Simulation summary

the gas-phase dissociative ionization e⁻ + Ge(OH)(acac) → Ge(acac)⁺ + OH + 2 e⁻, acac: acetylacetonato; B2GP-PLYP-D3(BJ)//ωB97X-D3(BJ) (remark: not checked against measurements); thermochemical threshold at 0 K: 9.82 eV
initially bare Si0.5Ge0.5(100), with buckled dimers (p(2×2)), after adsorbing 9.8 Br per nm², reaction HBr(g) → Br(surface) + 1/2 H2(g), 1.23 nm² surface cell; r2SCAN+rVV10 (remark: this method missed its lab check on metals; a rebuilt layer, which a real surface needn't reach; one random arrangement of the alloy); avg. reaction energy, zero to current coverage: -1.21 eV
gas-phase dissociative ionization e⁻ + SiCl4(NHMe2) → SiCl4⁺ + HNMe2 + 2 e⁻; B2GP-PLYP-D3(BJ)//ωB97X-D3(BJ) (remark: not checked against measurements); thermochemical threshold at 0 K: 11.55 eV
O-site N dopant in amorphous InGaZnO (In/Ga/Zn = 4/1/1), oxygen site, original nearest neighbors: Ga 1.98 Å, In 2.11 Å, In 2.23 Å, In 2.43 Å; HSE06 (relaxed in HSE06) (remark: a learned potential made the glass; not checked against measurements, and a related check on crystals missed; one site in one model); effective correlation energy U_eff: -0.18 eV
Cr adatom on a free-standing GaS monolayer containing a single top-layer S vacancy; r2SCAN+rVV10 (remark: this method missed its lab check); binding energy at the most stable site, relative to the free atom (positive = bound): 2.90 eV; ΔE_TS for atom permeation, referenced to the gas-phase atom: 0.36 eV; formation energy at the most stable site, referenced to bulk Cr: 0.85 eV; energy change on moving one Cr atom from the bulk to the transition state for crossing the sheet: 4.11 eV; energy of the most strongly bound site measured from the adatom state on the pristine sheet: -2.07 eV; energy relative to an adatom on the pristine sheet at the transition state for passing through: 1.19 eV
180° (100) wall between ferroelectric domains of Pca21 orthorhombic HfO2, tetragonal motif and polar-layer registry both preserved, strains ε_aa = +1.5% and ε_bb = 0% transverse to the polarization; r2SCAN+rVV10 (remark: not checked against measurements); computed energy band gap (of a single domain, on the supercell's k-mesh): 4.98 eV; computed energy band gap (with the walls, on the supercell's k-mesh): 4.87 eV; valence band maximum relative to that of a single domain: 0.05 eV; ΔE_CBM (vs. single domain): -0.06 eV
RuAl [Pm-3m, No. 221], C hopping between interstitial positions; DFT-r2SCAN (remark: not checked against measurements); classical energy barrier to three-dimensional migration (no ZPE): 1.72 eV; zero-point-corrected energy barrier to three-dimensional migration: 1.68 eV
In filling a single Ni vacancy 0.7 Å beneath the δ-Ni2Si(100) surface with Ni termination, In relaxes to an off-site position, axes chosen so that b < a < c; BEEF-vdW on rescaled rev-vdW-DF2 geometries (remark: the same calculation in rev-vdW-DF2 missed its lab check on pure metals; reference state: a host atom moved far off its site); solute segregation energy (zero at the corresponding site 3.8 Å deep, negative where this site is more stable): -2.65 eV
gaseous BF3(OMe2)⁺, doublet, in loosely held pieces, cation of: (dimethyl ether)trifluoroboron; ωB97X-D3(BJ); minimum interatomic separation between B and F: 1.307 Å; distance between the boron and oxygen atoms: 4.283 Å
surface reaction of acac ligands with adsorbed HCOOH to adsorbed Hacac and HCOO on Ru(0001), Hacac: acetylacetone (enol), acac: acetylacetonate; rev-vdW-DF2; d_TS(O-H), breaking bond: 1.15 Å; O–H distance in the transition state, forming bond: 1.32 Å; abs(ν_imag) at the TS, rigid slab: 573 cm-1; net charge on the adsorbate at the saddle point (Bader partitioning): -0.91 e; zero-point energy correction to the forward activation energy: -0.15 eV
2H-MoSe2, Ge at the Se position (GeSe); DD-RSH-CAM; zero-phonon line energy E_ZPL for capture of an electron by the defect with charge 0: 0.87 eV; lattice relaxation energy for electron capture by the 0 charge state: 0.12 eV; average phonon energy for electron capture in charge state 0: 26 meV; Huang–Rhys factor S (lower bound, electron capture, q = 0): 4.7; classical barrier for nonradiative electron capture in the 0 charge state: 1.17 eV; emission peak energy for radiative electron capture in charge state 0: 0.75 eV
amorphous In-Ga-Zn oxide (In:Ga:Zn = 1:1:4), O atom (neighbours Zn at 1.98 Å (which has 4 O), Zn at 1.98 Å (4 O), Zn at 2.04 Å (5 O), In at 2.27 Å (6 O)), defect-free, quenched sample 4, 1 eV broadening, energy scale calibrated to ZnO's measured peak; r2SCAN with a full core hole (remark: such values missed their lab check; a learned potential made the glass); O K-edge absorption onset at a cross section of 0.25 Mb: 531.74 eV; centre of gravity of the oxygen K-edge X-ray absorption spectrum over 528–548 eV: 538.45 eV; photon energy of the 1st of 4 absorption maxima at the oxygen K edge: 534.2 eV; O K-edge photoabsorption peak location (no. 2 of 4): 538.1 eV; E_peak (O K-edge absorption, peak 3 of 4): 541.2 eV; oxygen K-edge absorption peak energy (4th of 4 peaks): 543.8 eV
4H-SiC (P63mc) with P on 6.25% of the C sites (3.0×10²¹ cm⁻³), periodic array of neutral dopants, site beside 4 Si (hexagonal), at the undoped r2SCAN lattice, site symmetry 3m, no spin-orbit coupling; LAK on r2SCAN geometries (remark: not checked against measurements; another form is close in energy, and other methods may prefer it; its carriers are neither clearly free nor bound; the conduction band edge is ill-defined); shift on doping of the fourth-lowest level into which the conduction band edge splits: 0.167 eV; spectral weight of the fourth-lowest level into which the conduction band edge splits: 18 %
gas-phase reaction Al(CH3CH(CH3)O)(CH3)2 + Si(OCH3)(OSiH3)3 → Al(OSi(OSiH3)3)(CH3CH(CH3)O)(CH3) + C2H6, second reactant: a molecular model of a methoxy group; surface modeled: silica; r2SCAN-D4//ωB97X-D3(BJ) (remark: not checked against measurements); H(TS) − H(separated reactants) at 298 K on the singlet (S = 0) surface: 120.2 kJ/mol
bilayer ZrSe2 stacked AbC AcB with one layer rotated in plane by 180°, 2 GPa pressure applied perpendicular to the layers, first letter is the lowest site, anion sites in capitals; HSE06-D3(BJ) on r2SCAN+rVV10 geometries (remark: not checked against measurements); electrostatic potential step Δφ across the slab (vacuum above minus below): 69.2 mV
the reaction CH3CCHC(CH)O* + O* → CH3CCHC(C)O* + OH* on Mo(321); harmonic transition-state theory on optB88-vdW//rev-vdW-DF2 (remark: the same calculation in rev-vdW-DF2 missed its lab check on barriers); common logarithm of the rate constant of the forward reaction in s⁻¹ per site, at 200 °C and unit coverages: 1.2; common logarithm of the rate constant of the forward reaction in s⁻¹ per site, at 300 °C and unit coverages: 3.3; common logarithm of the rate constant of the forward reaction in s⁻¹ per site, at 400 °C and unit coverages: 4.7; log10 of the site-normalized backward rate constant in s⁻¹ at unit coverages, 300 °C: 4.0
Si [Fd-3m], ordered alloy with As on 1 of 16 Si sites, neutral Si15As cell of symmetry F-43m, in shear on (111) along [11-2], other stresses relaxed; RPBE; τ_true(γ = 21%): 5.98 GPa; τ_true(γ = 24.5%): 6.61 GPa; τ_true(γ = 28%): 6.93 GPa; τ_true(γ = 31.5%): 7.07 GPa; τ_true(γ = 35%): 7.09 GPa; τ_true(γ = 38.5%): 6.96 GPa
one oxygen atom introduced into the amorphous Ta2N structure, single-cell value, topmost saddle of the optimal percolation path, neighbors Ta (1.92 Å), Ta (1.97 Å), Ta (2.03 Å); DFT-r2SCAN (remark: a learned potential made the glass); Bader atomic charge q(O): -1.27 e; estimated oxygen partial volume v_O: 11.5 Å3; largest displacement magnitude among host atoms (on Ta): 0.47 Å
hydroxylated (101) face of α-cristobalite SiO2 with 4.9 OH nm⁻² present as single silanols, band of the antisymmetric C-H stretch of CH3 bonded to C (2 modes per cell) at the reacting site after the step O-H* + Si(nPr)(OMe)3 → O-Si(nPr)(OMe)2* + MeOH, cell area 1.6 nm²; r2SCAN+rVV10 (remark: not checked against measurements; the product may have lower forms); surface-normal component of the infrared intensity per cell: 23 km/mol
NiCl2(10-14), reaction Ni(CH3CN)2* + 2 Cl* → Ni vacancy + NiCl2(CH3CN)2(g) at a top Ni atom (originally bonded to 5 Cl), 1.44 nm² surface cell; rev-vdW-DF2//r2SCAN+rVV10 (remark: not checked against measurements; another spin state is close in energy; its electronic state is in doubt); energy cost of releasing the etch product from the surface into the gas phase: 2.06 eV
a shorted capacitor of wurtzite GaN (0001) between W-ended WN(0001) electrodes, 8 cation planes thick, NiAs-type WN strained to fit the film, single domain; r2SCAN+rVV10 (remark: not checked against measurements; an interface reacted; carriers spilled into the film in r2SCAN+rVV10, so barriers and fields reflect a pinned band edge, not the interface); through-thickness electric field in the film (positive along P, negative against it): 3.6 MV/cm
CH3C(N)NH2(a) → CH3C(N)NH(a) + H(a) on CoAl(110)-Al/Co; optB88-vdW//rev-vdW-DF2 (remark: not checked against measurements); ΔE of reaction with adsorbates at infinite separation: -0.31 eV
amorphous indium-zinc oxide (5:1 In:Zn), O atom (bonded to 3 In and 1 Zn; 3.61 Å from the defect) at an O vacancy holding two H (charge 0; as two H on metals; the missing O was bonded to 3 In; nearest metals In at 2.0 Å, In at 2.1 Å, In at 2.3 Å, In at 2.8 Å and In at 3.3 Å); DFT-r2SCAN (remark: not checked against measurements; a learned potential made the glass; with the core hole its sign may differ); initial-state ΔBE(O 1s) vs. the O mean in the defect-free film: 0.32 eV; O 1s binding energy shift in the initial-state approximation, relative to the same atom without the defect: -0.07 eV
gas-phase dissociative electron attachment e⁻ + SiMe2Br2 → SiMeBr2⁻ + CH3; B2GP-PLYP-D3(BJ)//ωB97X-D3(BJ) (remark: not checked against measurements); thermochemical threshold at 0 K: 1.48 eV
CaRh3B2 [P6/mmm, No. 191]; DFT-r2SCAN; lattice parameter a: 5.561 Å; c-axis length: 2.914 Å; vs measured: a = 5.551, c = 2.919 Å (diffraction)
lone titanium atom on a free-standing one-layer 1H-WSe2 membrane with a top-side Se vacancy dimer; HSE06+rVV10 on r2SCAN+rVV10 geometries (remark: not checked against measurements; the top is a crossing of two electronic states); penetration barrier from above, relative to the landing site: 3.68 eV; E_a for penetration of the sheet from below, from the landing site: 0.58 eV
surface-hydroxylated α-Al2O3(0001) with bridge-bonded OH at an areal density of 15.3 nm⁻², band of the torsion of CH3 bonded to Si (3 modes per cell) at the reacting site after the step O-H* + SiMe2(NMe2)2 → O-SiMe2(NMe2)* + HNMe2, cell area 1.4 nm²; DFT-PBEsol (remark: not checked against measurements; the product may have lower forms; less sure, as it couples to atoms that were held); surface-normal component of the infrared intensity per cell: 13 km/mol
vapor-phase BH3 addition to WOF4 producing WH(BH2O)F4; PW6B95-D3(BJ)//ωB97X-D3(BJ) (remark: not checked against measurements); enthalpy change at 298 K from the separated reactants to the singlet activated complex of step 2 of 2: -6.4 kJ/mol
gas-phase dissociation SiH2Et2 → SiHEt2 + H; ωB97M-V//ωB97X-D3(BJ) (remark: not checked against measurements); bond dissociation energy at 0 K: 4.00 eV
bis(N,N'-diisopropylacetamidinato)cobalt adsorbed on bare Cu(111), 0.67 intact molecules per nm²; vdW-DF2 (remark: the same calculation in r2SCAN+rVV10 missed its lab check; partly dissociated, with a bond stretched by over 18%); adsorption energy (negative if bound): -0.75 eV
GaAs [F-43m], As on Ga's site at the Ga core of the 30° Shockley partial, Burgers vector 1/6⟨112⟩, line along ⟨110⟩, glide plane (111), core structure: glide set, with its core atoms paired along the line, one defect per 16.0 Å of line; dielectric-dependent r2SCAN hybrid on r2SCAN geometries (remark: the same calculation in r2SCAN missed its lab check in Si; includes the potential of a charged line, which depends on the cell); E_b to the dislocation (E_b > 0 attractive), E_F at midgap, q_core = +2, q_bulk = +1: 1.44 eV
gaseous GaMe3(AsH3)⁺, doublet, cation of: (arsine)trimethylgallium; ωB97X-D3(BJ); stockholder (Hirshfeld) charge on Ga: 0.48 e; least positive Hirshfeld charge on one methyl ligand: -0.06 e; maximum Hirshfeld charge on a single methyl ligand: 0.22 e; Hirshfeld charge on the arsine ligand: 0.41 e; Hirshfeld spin on Ga: 0.13; minimum Hirshfeld spin population of an individual coordinated methyl group: 0.05